DFT results

MnP-type NiSi (001) surface, 8.4 Å thick film | PET-OMat-S (machine-learned potential) | surface formation energy: 1.81 J m-2
NaCl-type SrTe | vdW-DF (remark: doubtful: it includes the strain energy of another functional's geometry) | E_form: -1.94 eV/atom
Al2In3As2P3 (Cm) | SevenNet-0 (machine-learned potential) | E_form: -0.36 eV/atom
CrLiSSe (11-20) surface (R3m), 5.4 Å thick film | PBE | ⟨dNN⟩: 2.380 Å | geometric slab thickness excluding atomic radii: 3.770 Å | separation of the closest pair of atoms: 2.298 Å
rock-salt NaBr (001) surface (Fm-3m), 15.1 Å thick film | PBE | E_vac − E_CBM: 2.24 eV; vs lab value: NaBr (Fm-3m): electron affinity 0.4 eV (experimental parameter quoted from the review by Poole et al.)
BaSrCuO3 (Imm2), (010) surface, 6.0 Å film | PBE | work function Φ: 2.87 eV
HfNbZr2Ti2N6 (Pm), Sn substituting for Zr (site 1 of 2), 1 in 4 | SevenNet-0 (machine-learned potential) | substitution energy: 5.85 eV
SiO2 (100) surface (I41/amd), 5.3 Å thick film | non-SCC DFTB (tight binding) | surface formation energy: 0.83 J m-2; vs lab value: SiO2 (amorphous): mean surface energy 0.26 J/m² (296 K, total surface energy (enthalpy), heat of solution)
NbTaY2O8 (C2), neutral interstitial O, 24-site supercell | PBE | calculated widest gap in the density of states around EF: 3.301 eV | calculated HOMO-LUMO energy gap ΔEHL: 3.301 eV
ZnSe2O5 (Pbcn), N substituting for O (site 1 of 3), 1 in 20 | PBEsol | total magnetization of the cell: 0.992 μ_B | maximum local spin moment: 0.334 μ_B
PdNiGe2 (P21/m), (010) surface, 3.5 Å film | rev-vdW-DF2 (remark: doubtful) | average DOS within approximately ±0.2 eV of the Fermi level: 0.632 states/eV per atom
HfZr2S2Se2Te2 (C2), Ta substituting for Zr (site 1 of 2), 1 in 6 | rVV10 | average DOS within approximately ±0.4 eV of the Fermi level: 0.285 states/eV per atom